Computed values

WC predicts that the (11-20) surface of ferroelectric LiTaO3 [R3c] (10.4 Å film) has an electron affinity of 3.27 eV.
SevenNet-0+D3(BJ) (machine-learned potential) gives Ga$_3$AlAs$_2$Sb$_2$ [P3m1, No. 156] (remark: without LO-TO splitting) a highest-frequency Γ mode without LO–TO splitting of 291 cm⁻¹.
PBE gives the (010) surface of orthorhombic NiGe (d$_{slab}$ = 7.0 Å) an average nearest-neighbour interatomic distance of 2.346 Å, a separation of the film's two opposite outermost atomic planes of 5.241 Å and a closest atom–atom distance of 2.332 Å.
HSE06@PBE gives a sheet of AlSe [C2/m] (1 layer) an electron affinity of 3.18 eV.
PBE+D3(BJ) predicts that CuAl$_2$S$_4$ [R3m, No. 160] has a unit-cell parameter a of 3.545 Å, a c of 35.44 Å, a crystallographic density D$_x$ of 3.175 g cm⁻³, an average nearest-neighbour interatomic distance of 2.266 Å and an average layer spacing d$_{avg}$ of 11.81 Å.
RPBE predicts that a neutral Cu vacancy in Na6AuCuO4 [Cmmm] (48-atom cell, from the pure elements) (remark: doubtful: it includes the strain energy of another functional's geometry) has a formation energy E$_f$ of 2.32 eV.
MACE-MPA-0+D3(BJ) (machine-learned potential) predicts that a 2D form of BiSb$_3$Se$_2$Te$_4$ [Cm, No. 8] (thickness 1 layer) has a formation energy from the elements of -0.16 eV/atom.
PBEsol predicts that InGaAu$_2$S$_6$ [P1, No. 1] (remark: doubtful) has a hole effective mass (harmonic mean over directions) of 1.018 m0.
r2SCAN predicts that LiAlSi [P4/nmm, No. 129] has a density of states within about 0.4 eV of the Fermi energy of 0.118 states/eV per atom.
SCAN predicts that the (110) surface of Pb$_2$SSe [P4/mmm, No. 123] (d$_{slab}$ = 12.0 Å) has an electron affinity of 3.35 eV.
PBEsol predicts that $\mathrm{Mn_{Fe}}$ in FeAlO$_3$ [R32, No. 155] (1 out of 8) has a net spin magnetization integrated over the cell of 1 Bohr magnetons and a largest on-site spin moment of 3.397 Bohr magnetons.
PBEsol gives the (001) surface of stolzite (PbWO$_4$) (d$_{slab}$ = 8.9 Å) an electron affinity of 4.03 eV.
MEAM (force field) gives MgAl [Pmma, No. 51] a cell volume per atom of 19.9 Å³/atom.
PBE+D3(BJ) gives In3GaAs3P [Amm2] an energy of mixing ΔE$_{mix}$ (reference states: In$_3$GaP$_4$ and In$_3$GaAs$_4$, both in space group Amm2) of 16.77 meV per atom.
PBEsol0 gives neutral $\mathrm{Mo_{Se}}$ in MoSSe [P-6m2, No. 187] (24-atom supercell) (remark: doubtful) a net spin magnetization integrated over the cell of 2 Bohr magnetons and a largest on-site spin moment of 2.019 Bohr magnetons.
PBE predicts that a neutral O vacancy in wurtzite ZnO [P63mc] (36-atom cell) has an average outward movement of the atoms coordinating the defect site of -0.181 Å and a largest displacement of a host atom of 0.211 Å.
HSE06@PBE predicts that the (001) surface of rutile-type ZrO2 [P42/mnm] (8.2 Å film) has a computed smallest direct gap of 5.015 eV. When bulk ZrO2 (monoclinic, P21/c) is measured, the smallest direct gap is 5.3 eV (electron energy loss spectroscopy).
GFN1-xTB (tight binding) predicts that neutral $\mathrm{H_{i}}$ in NbWMo$_2$S$_8$ [P1, No. 1] (24-atom supercell) has a density of states within about 0.4 eV of the Fermi energy of 0.200 states/eV per atom.
r²SCAN+rVV10 gives TiTe$_2$ [C2/m, No. 12] a density of states within about 0.4 eV of the Fermi energy of 0.413 states/eV per atom.
PBEsol predicts that Cu4IBr3 [P-43m] has a computed largest spacing between adjacent energy levels near the Fermi level of 0.537 eV and a computed E$_{LUMO}$ − E$_{HOMO}$ of 0.537 eV.
HSE06@PBE predicts that wurtzite MgTe has a computed bandgap energy of 3.29 eV. In experiments on MgTe (P63mc), the band gap is 3.49 eV (β, wurtzite, direct).
PBEsol gives WMoGe2Si2 [C2/m] (remark: without LO-TO splitting) a highest-frequency Γ mode without LO–TO splitting of 384 cm⁻¹.
PBE gives the (010) surface of GeSiC [C2/m, No. 12] (d$_{slab}$ = 6.9 Å) a density of states within about 0.2 eV of the Fermi energy of 0.259 states/eV per atom.
WC gives Si substituting for Al (6-fold site) in Al2O3 [R3m] (1 in 14) (remark: doubtful: it includes the strain energy of another functional's geometry) a ΔE$_{sub}$ of 4.43 eV.